With HISS, we obtain for Ta4Au [I4/m] (+2% biaxial strain in the (110) plane) an electronic density of states near the Fermi level (within about 0.2 eV) of 0.620 states/eV per atom, a strain energy E_s of 9.777 meV per atom and an average in-plane stress (tensile positive) of 4.170 GPa. Calculations on TiWSiGe3 [C2] with r²SCAN yield an electron-phonon interaction constant lambda of 0.438 and an average distance an electron travels between collisions at room temperature of 5.057 nm. Calculations on TiHfSe4 [C2/c] with r2SCAN+rVV10 yield a volumetric mass density of 6.336 g/cm^3, a nearest-neighbor distance averaged over all atoms of 2.583 angstrom, a lattice parameter a of 12.28 angstrom, a cell length b of 7.316 angstrom, a c-axis lattice parameter of 6.329 angstrom and a ∠(a, c) of the conventional cell of 90.03 °. Calculations on Al2TeS [C2/m] with r2SCAN+D3(BJ) yield an atomic volume of 26.6 Å^3/atom. With optB86b-vdW, we obtain for BaZnSi [P63/mmc] an atomic volume of 26.5 Å^3/atom. When it is measured, the volume is 26.90 Å³/atom (diffraction). Calculations on Mg2SnTl2Te4 [C2/m] with optB88-vdW yield a theoretical band gap of 0.71 eV. With r²SCAN, we obtain for rutile SnO2 [P42/mnm] (+1.2% uniaxial strain along [100]) a theoretical band gap of 1.75 eV. Experimentally, unstrained SnO2 (rutile, P42/mnm) has a band gap of 3.8 eV (powder, UV-vis-NIR diffuse reflectance). Calculations on SiGe [Imm2] (under biaxial strain of -1.6% in the (001) plane) with r²SCAN yield a lattice parameter a of 3.856 angstrom, a cell length b of 6.669 angstrom, a c-axis lattice parameter of 6.859 angstrom, a volumetric mass density of 3.793 g/cm^3, a nearest-neighbor distance averaged over all atoms of 2.358 angstrom and a shortest Ge–neighbor distance in the first coordination shell of 2.365 angstrom. With r²SCAN, we obtain for Zn6SSe2Te3 [P3m1] a softest optical mode frequency at q = 0 (negative if unstable) of 28.68 cm^-1, an average κ_L at room temperature of 7.441 W m⁻¹ K⁻¹, a phonon thermal conductivity perpendicular to the c-axis at room temperature of 8.280 W m⁻¹ K⁻¹ and a κ_l,avg (300 K, no isotope scattering) of 7.683 W m⁻¹ K⁻¹. With GGA-PBEsol, we obtain for Sc3HfGa2C2 [P3m1] a formation energy of -0.63 eV atom⁻¹. Calculations on Ca4N2HI [R-3m] with PET-OMat-S (machine-learned potential) yield an atomic volume of 19.6 Å^3/atom. With RPA@r2SCAN, we obtain for RhIrW2 [P4/mmm] a formation energy of -0.22 eV atom⁻¹.